- HfTi4Se10 [P-3m1], Sb substituting for Ti (site 2 of 2), 1 in 12: DFT-PBE density of electronic states g(E) within roughly 0.4 eV on either side of the Fermi level 0.303 states/eV per atom
- Pt3Sc2Si2 [Pbam]: WC density of electronic states g(E) within roughly 0.4 eV on either side of the Fermi level 0.233 states/eV per atom
- hexagonal CuS, neutral S vacancy defect (5-fold site), 36-atom supercell: DFT-r2SCAN density of electronic states g(E) within roughly 0.4 eV on either side of the Fermi level 0.377 states/eV per atom
- MnFeNi2 [I-4m2], (100) surface, 5.3 Å film: DFT-PBE density of electronic states g(E) within roughly 0.2 eV on either side of the Fermi level 1.001 states/eV per atom, largest single-site spin moment (m_max) 3.803 μB
- Pb4SOSeTe [P2/m]: DFT-PBE incompressibility 37 GPa
- Zr2CSn MAX phase [P63/mmc], (11-20) slab, slab thickness = 8.4 Å: DFT-PBE (remark: doubtful: it includes the strain energy of another functional's geometry) surface energy per unit area 1.87 J m-2
- Ge3TiO8 [C2/m], Bi substituting for Ge (site 1 of 2), 11.1% Bi: PBE0 (remark: doubtful: a missing or small moment may come from starting with too little spin, or none) calculated widest band gap in the vicinity of the Fermi level 1.751 eV, calculated E_LUMO − E_HOMO 0.000 eV, net spin magnetisation per cell 0.000 μB, largest single-site spin moment (m_max) 0.000 μB
- HfTiSi2C4 [P3m1]: rev-vdW-DF2 (remark: doubtful: it includes the strain energy of another functional's geometry) formation energy -0.11 eV per atom
- WTaCO [P3m1], (11-20) slab, slab thickness = 6.1 Å: DFT-PBE surface energy per unit area 0.74 J m-2
- Sn2Mo [P6222], (0001) slab, slab thickness = 7.4 Å: DFT-PBEsol surface energy per unit area 1.30 J m-2
- InAl3Ga4Sb8 [R3m]: SevenNet-l3i5 (machine-learned potential) incompressibility 34 GPa
- nickeline (NiAs) [P63/mmc], (11-20) surface, 11.0 Å film: DFT-PBEsol surface energy per unit area 1.19 J m-2
- NbTa2N3, slab cut parallel to the (10-10) plane, roughly 14 angstroms thick, using the ordered phase's crystallographic axes, outermost nitrogen atoms replaced by phosphorus: DFT (LDA) workfunction 5.11 eV
- PtCu2 [P21/m], (010) surface, 5.4 Å film: DFT-r2SCAN density of electronic states g(E) within roughly 0.2 eV on either side of the Fermi level 0.418 states/eV per atom
- CoCuAl [F-43m], (110) surface, 7.7 Å film: DFT-PBEsol workfunction 4.63 eV
- γ-TaNO: SevenNet-l3i5 (machine-learned potential) cell volume per atom 13.8 A^3/atom [measured: volume 13.51 Å³/atom (diffraction)]
- rock salt ScP, Zr incorporated on the Sc sublattice, substituted fraction x = 1/16: DFT-PBEsol energy of substitution -0.12 eV
- SnO2 [P3221]: LAK calculated widest band gap in the vicinity of the Fermi level 2.476 eV, calculated E_LUMO − E_HOMO 2.476 eV [measured: SnO2 (P42/mnm): band gap 3.7 eV (n-type)]
- Al8Ni4NbTaTi2 [Fmm2]: DFT-r2SCAN (remark: doubtful: it includes the strain energy of another functional's geometry) formation energy -0.32 eV per atom
- GaAlP2 [P-4m2], neutral P on the Ga site, relative to the pure elements, supercell of 32 atoms: DFT-PBE ΔEf 2.60 eV
- ZnMgSe2 [P3m1], (11-20) slab, slab thickness = 4.1 Å: HSE06@PBE EA 3.05 eV
- WVGe2Si2 [Amm2], neutral vanadium on the W site, relative to the pure elements, supercell of 36 atoms: DFT-PBE ΔEf -0.38 eV
- NiSi [Pmmn], (010) surface, 6.5 Å film: DFT-r2SCAN density of states at the Fermi level 0.304 states/eV per atom
- InSb, slab cut parallel to the (100) plane, about 12 Å thick, with arsenic in place of the outermost antimony: DFT-PBE density of electronic states g(E) within roughly 0.2 eV on either side of the Fermi level 0.445 states/eV per atom